DFT results

When SnO2 (Pbcn) is measured, the band gap is 3.74 eV (film, optical transmission). We ran DD-RSH-CAM on Ca substituting for Sn (CaSn) in alpha-PbO2-type tin dioxide (space group Pbcn) (substituted fraction x = 1/8) (remark: doubtful) and found that its calculated max. energy gap near E_F is 3.363 eV.
As measured, KNa2Sb (Fm-3m) has an electron affinity of 1 eV. When a (110)-oriented KNa2Sb surface (space group Fm-3m) (thickness t = 13.6 Å) is calculated with r²SCAN, the electron affinity is 2.48 eV.
When Ta3V3SiGe2 (space group P-62m) is calculated with BLYP, the N(E) within ~0.4 eV of E_F is 0.714 states/eV per atom, the spin polarization ratio near the Fermi energy is -14.38 % and the max. atomic spin moment m_s is 1.071 Bohr magnetons.
We ran HSE on the neutral C vacancy (VC) (next to 1 Si and 3 Ti) in TiSi2NbC4 (space group P3m1) (pure-element reservoirs, 32-atom supercell) (remark: doubtful: it includes the strain energy of another functional's geometry) and found that its defect formation energy is 1.08 eV.
We ran Stillinger-Weber (force field) on CdZn2SeTe2 (space group I-4m2) and found that its lowest optical phonon frequency at Γ (imaginary shown as negative) is 70.76 1/cm.
When the neutral O vacancy (VO) (site 1 of 2) in SrW2O6 (space group C2/m) (calculated in a cell of 27 atoms) is calculated with vdW-DF3-opt2, the calculated HOMO-LUMO energy gap ΔE_HL is 0.565 eV.
When a (110)-oriented IrCoPtAl surface (space group P4mm) (thickness t = 3.9 Å) is calculated with r²SCAN, the specific surface energy is 2.11 J m-2.
We ran HSE06+D3 on the neutral Se vacancy (VSe) (next to 3 Mo) in WMo3S4Se4 (space group P-6m2) (calculated in a cell of 36 atoms) and found that its calculated max. energy gap near E_F is 0.715 eV and its calculated HOMO-LUMO energy gap ΔE_HL is 0.715 eV.
We ran DFT-LDA on a neutral Zn-on-Ti antisite (site 2 of 2) in Ti4ZnInO2 (space group P-6m2) (32-atom cell, from the pure elements) (remark: doubtful: it includes the strain energy of another functional's geometry) and found that its defect formation energy is 1.08 eV.
We ran MACE-MPA-0 (machine-learned potential) on the (10-10) surface of CaZnIn (space group P-62m) (6.3 Å film) and found that its specific surface energy is 0.74 J m-2.
We ran r²SCAN on a neutral Mg antisite on the Ta site (MgTa) in Mg5Ta3N8 (space group R-3m) (calculated in a cell of 32 atoms) and found that its N(E) within ~0.4 eV of E_F is 0.179 states/eV per atom.
We ran r²SCAN on Hg substituting for In (HgIn) (next to 4 Hf, 4 In and 4 Mg) in MgHf2In3 (space group P4/mmm) (3.7% Hg doping) and found that its mean dopant–neighbour distance over the 12 closest atoms is 3.118 Å and its change in average atomic volume is -0.142 %.
When MgScNiCu (space group F-43m) is calculated with BLYP, the N(E) within ~0.2 eV of E_F is 0.711 states/eV per atom and the Fermi-surface average of v_F is 5.087 10⁵ m/s.
When the (010) surface of Hg3S2Se (space group Cc) (12.7 Å film) is calculated with GGA-PBEsol, the calculated E_g (direct) is 0.343 eV.
We ran MS0 on nickel trifluoride (space group R-3) (remark: doubtful: it includes the strain energy of another functional's geometry) and found that its enthalpy of formation is -1.85 eV/atom.
When PtCo3 (space group Fmmm) is calculated with EAM (force field), the K_0 is 195 GPa.
We ran WC on ReB2-type RuB2 (space group P63/mmc) and found that its N(E) within ~0.2 eV of E_F is 0.378 states/eV per atom.
When Ta2Nb2Ru5Co (space group Cm) is calculated with r²SCAN, the calculated bandgap energy is 0.00 eV.
When a (100)-oriented MgSc2Au2 surface (space group P4/mbm) (thickness t = 19.1 Å) is calculated with BLYP (remark: doubtful: it includes the strain energy of another functional's geometry), the specific surface energy is 1.27 J m-2.
We ran AM05 on Zr3Ti3GaBi2 (space group P-62m) (remark: doubtful: it includes the strain energy of another functional's geometry) and found that its enthalpy of formation is -0.46 eV/atom.
When NbTi2Te6 (space group C2/m) is calculated with optB88-vdW (remark: doubtful: it includes the strain energy of another functional's geometry), the enthalpy of formation is -0.68 eV/atom.
We ran GGA-PBEsol on S substituting for Cl (SCl) (site 1 of 2) in Na2PbMnCl6 (space group R3) (substituted fraction x = 1/24) and found that its energy of substitution is 2.01 eV.
When a neutral Te antisite on the Hg site (TeHg) in KNaHgTe2 (space group I-4m2) (pure-element reservoirs, 25-atom supercell) is calculated with r²SCAN, the defect formation energy is 0.93 eV.
We ran r²SCAN on the neutral Pd vacancy (VPd) (site 5 of 5) in Pd12AgSn3 (space group P4/mmm) (calculated in a cell of 32 atoms) and found that its N(E) within ~0.4 eV of E_F is 0.619 states/eV per atom.